Computed values

* BeGaNS (space group R3m): r2SCAN volume per atom 12.7 Å^3/atom
* Ga$_3$GeCN$_3$ (space group No. 31): r2SCAN volume per atom 11.5 Å^3/atom
* AgHgZnInSeS$_3$ (space group No. 1): r2SCAN volume per atom 24.3 Å^3/atom
* WP (tungsten phosphide) (space group No. 109): r2SCAN volume per atom 14.4 Å^3/atom [lab value: WP (Pnma): volume 14.39 Å³/atom (diffraction)]
* Ni$_3$GeO$_8$ (space group No. 166): r2SCAN volume per atom 10.2 Å^3/atom
* HfMn$_6$GaSn$_5$ intermetallic (space group No. 187): r2SCAN volume per atom 18.0 Å^3/atom
* Hf$_2$O$_3$Se (space group No. 4): r2SCAN+rVV10 volume per atom 14.5 Å^3/atom
* CaPo (calcium polonide) (space group No. 194): r2SCAN volume per atom 35.3 Å^3/atom
* magnesium titanium nitride MgTiN$_2$ (space group No. 62): HSE06 volume per atom 11.3 Å^3/atom
* holmium nickel carbide HoNiC$_2$ (space group No. 38): r2SCAN volume per atom 11.8 Å^3/atom [lab value: volume 11.90 Å³/atom (diffraction)]
* BiMg$_2$SbO$_6$ (space group No. 146): r2SCAN volume per atom 11.9 Å^3/atom
* SrAl2GeO6 (space group C2/m): r2SCAN volume per atom 12.3 Å^3/atom
* potassium calcium copper oxide K$_5$CaCu$_5$O$_6$ (space group No. 12): r2SCAN+U volume per atom 18.1 Å^3/atom
* MgFeTi4O10 (space group Amm2): r2SCAN+U volume per atom 11.5 Å^3/atom
* Ta8W (space group I4/mmm): r2SCAN volume per atom 17.8 Å^3/atom
* Li$_5$Cu$_{12}$Al$_{12}$ intermetallic (space group No. 217): r2SCAN volume per atom 13.5 Å^3/atom
* ordered AgCd$_{0.75}$Zn$_{0.25}$ (space group No. 123): r2SCAN volume per atom 17.9 Å^3/atom
* NaZnAsS$_4$ (space group No. 82): r2SCAN+rVV10 volume per atom 24.3 Å^3/atom
* HfSeS (space group No. 156): r2SCAN+D4 volume per atom 24.2 Å^3/atom
* BaCu3S3 (space group P63/mmc), no spin: r2SCAN+rVV10 volume per atom 19.0 Å^3/atom
* WCl$_2$F (space group No. 63): r2SCAN+U+rVV10 volume per atom 22.6 Å^3/atom
* monoclinic bismuth titanate: r2SCAN+U volume per atom 12.9 Å^3/atom [lab value: Bi4Ti3O12 (Fmmm): volume 12.97 Å³/atom (diffraction)]
* gallium iridium selenide GaIrSe$_3$ (space group No. 12): r2SCAN+rVV10 volume per atom 21.0 Å^3/atom
* BeSiSe$_3$ (space group No. 8), NM calculation: r2SCAN+rVV10 volume per atom 21.4 Å^3/atom